Formula & Symmetry & Theory & Remark & Average volume per atom [Å³/atom] & measured \\
\hline
GaAlSb2 & R3m & DFT-PBE & - & 30.1 & - \\
triclinic AlGa2As2Sb & P1, #1 & AM05 & - & 25.1 & - \\
rhombohedral ordered GaP0.2As0.8 & R3m, #160 & PET-MAD-S 1.6 (machine-learned potential) & - & 22.3 & - \\
monoclinic ordered Hf0.5Ti0.5VO4 & Pm, #6 & SevenNet-l3i5 (machine-learned potential) & - & 17.9 & - \\
SnSi3O8 & P2 & rigid-ion Morse (force field) & doubtful: it relaxed to a cell whose proportions differ from the given one's by over 8% & 9.6 & - \\
zincblende AlN & - & MACE-MPA-0+D3(BJ) (machine-learned potential) & - & 10.5 & AlN (P63mc): volume = 10.43 Å³/atom (diffraction) \\
MoCr2Ge6 & C222 & SevenNet-0 (machine-learned potential) & - & 15.0 & - \\
tetragonal CuCd2ScS4 & I-42m, #121 & PET-OMat-S+D3(BJ) (machine-learned potential) & - & 22.7 & - \\